Compound, Symmetry, Case, Method, Remark, Result, measured
tetragonal InPdSi, I4mm, -, revPBE, doubtful, mean Fermi velocity 9.119 10⁵ m/s, -
trigonal AlAs2Ga3N2, P3m1, -, PET-MAD-S 1.6 (machine-learned potential), -, volume 16.6 Å³ per atom, -
monoclinic Mo2TaW, P2/m, -, PET-OMAD-S (machine-learned potential), without LO-TO splitting, highest zone-center phonon frequency 238 cm⁻¹, -
ZnGeSe3, -, sheet, PBE, -, density of states within about 0.2 eV of the Fermi level 0.318 states/eV per atom, -
tetragonal InO6Pb2Sb, P4/mmm, -, PBEsol, -, mean electron effective mass 0.31 electron masses, -
wurtzite cadmium telluride, P6_3mc, "biaxially strained by +3% in the (0001) plane, cell otherwise fixed", Stillinger-Weber (force field), -, lowest optical phonon at the zone centre (negative if imaginary) 47.07 cm⁻¹, -
SiGeO4, I41md, -, HSE06@PBE, -, calculated smallest direct gap 5.014 eV, -
fcc iron, -, -, LAK, not the ground state, density of states within about 0.2 eV of the Fermi level 0.751 states/eV per atom; mean Fermi velocity 4.847 10⁵ m/s; spin polarisation near the Fermi level -66.81 %; largest spin moment on one atom 3.021 μB, "ordered moment = 0.7 μB (γ, for Fe, neutron diffraction)"
orthorhombic Co3Fe2Ni, Pmm2, -, MACE-MPA-0 (machine-learned potential), -, shear modulus (Hill average) 58.30 GPa; Young's modulus (Hill average) 156.3 GPa, -
tetragonal Al2LaO6Y, I-42m, -, PBE, doubtful, hole mass (harmonic mean over directions) 1.120 m_e, -
Ge3N4, I-43d, -, LDA, -, lattice constant a 6.785 Å; density 5.825 g/cm³; mean distance to the nearest neighbour 1.843 Å; shortest distance from Ge to another atom 1.843 Å, Ge3N4 (phase not stated): density = 5.25 g/cm³ (300 K)
Ga12PbSn, P4/mmm, at 6 GPa, MACE-MPA-0 (machine-learned potential), -, volume 27.7 Å³ per atom, -
cinnabar-type mercury telluride, -, -, GW (G₀W₀@PBE), -, calculated band gap 1.07 eV, "HgTe (zincblende, F-43m): band gap = 0.0 eV (298 K, zero-gap, direct)"
monoclinic ordered NbAs0.5P0.5, Pc, -, PET-OMAD-S (machine-learned potential), -, volume 16.4 Å³ per atom, -
quartz (silica), P3_221, (10-10) in-plane biaxial strain of +2.4%, rigid-ion Morse (force field), -, "energy relative to the unstrained cell 4.371 meV/atom; mean in-plane stress, positive in tension 2.177 GPa", -
orthorhombic NbSe8W3, Imm2, at 4 gigapascals, PBE, doubtful, density of states within about 0.4 eV of the Fermi level 0.262 states/eV per atom, -
orthorhombic ordered Sn0.3125Ge0.6875, Pmm2, (010) in-plane biaxial strain of +0.75%, PBEsol, -, volume 26.7 Å³ per atom, -
orthorhombic HfO8Ti2Zr, Cmm2, -, MS2, doubtful: the result may have an error that comes from the set-up or the analysis, mean electron effective mass 1.31 electron masses, -
hexagonal silicon carbide (SiC), P-6m2, (0001) in-plane biaxial strain of +1.2%, LDA, -, mean electron effective mass 0.32 electron masses, "unstrained SiC (α, P63mc): electron mass = 0.6 m_e (averaged effective mass)"
rhombohedral cesium nickel chloride (CsNiCl3), R-3m, -, WC, -, largest spin moment on one atom 1.481 μB, "CsNiCl3 (P63/mmc): ordered moment = 1.05 μB (for Ni, extrapolated to 0 K)"
GeTiO3, Pm-3m, -, PBE, -, Poisson's ratio (Hill average) 0.298; longitudinal speed of sound in a polycrystal 7.837 km/s; transverse speed of sound in a polycrystal 4.201 km/s; elastic Debye temperature 614.4 K, -
hexagonal CPTiW, P-6m2, -, LAK, doubtful: it includes the strain energy of another functional's geometry, formation energy -0.58 eV per atom, -
hexagonal ordered InSe0.5S0.5, P-6m2, uniaxial strain ε = -1.5% along [11-20], LDA, -, hole mass (harmonic mean over directions) 0.132 m_e, -
monoclinic In4Mg3N8Zn3, C2, -, PBE0, -, calculated smallest direct gap 1.704 eV, -